| crystal | symmetry | theory | remark | volume [Å³/atom] | experiment |
|---|---|---|---|---|---|
| ordered CuAl<sub>0.5</sub>Ga<sub>0.5</sub>S<sub>2</sub> | I-4 | PET-OMAD-S (machine-learned potential) | - | 18 | - |
| TaWSe4 | Pmmn | PBE+D3(BJ) | - | 21 | - |
| cadmium dichloride (CdCl<sub>2</sub>) | P-4m2 | DFT (LDA) | - | 25 | CdCl2 (R-3m): volume = 24.94 Å³/atom (diffraction) |
| H4 Li4 O10 S1 Se1 | P1 | PBE+D3(BJ) | - | 11 | - |
| C1 Hf2 N2 Zr1 | Imm2 | PET-OMAD-S (machine-learned potential) | - | 12 | - |
| YNbO4 | P2/c | AM05 | - | 12 | YNbO4 (C2/c): volume = 12.22 Å³/atom (diffraction) |
| As2 Bi1 O8 Sb1 | Pm | r²SCAN+D4 | - | 15 | - |
| Cs2PbSnBrCl5 | I4mm | DFT-PBEsol | - | 35 | - |
| Cd1 In2 S3 Se1 | P1 | DFT-r2SCAN | - | 27 | - |
| ordered Mo<sub>0.5</sub>W<sub>0.5</sub>IrO<sub>4</sub> | P-1 | PET-OMat-S (machine-learned potential) | - | 12 | - |
| Ge2 Hf1 Pt1 | Pmn2<sub>1</sub> | PET-OMAD-S (machine-learned potential) | - | 18 | - |
| ordered Sc<sub>0.25</sub>Al<sub>0.75</sub>N | P-43m | MACE-MPA-0 (machine-learned potential) | - | 12 | - |
| ordered Si<sub>0.5</sub>Sn<sub>0.25</sub>Ge<sub>0.25</sub> | Cm | SevenNet-l3i5 (machine-learned potential) | - | 25 | - |
| Cd1 Mg1 O3 Zn1 | Cm | DFT-PBEsol | - | 13 | - |
| L10 AgPd | - | PET-MAD-S 1.6 (machine-learned potential) | - | 16 | - |
| CrMnSe2 | P-3m1 | DFT-PBE | not the ground state | 18 | - |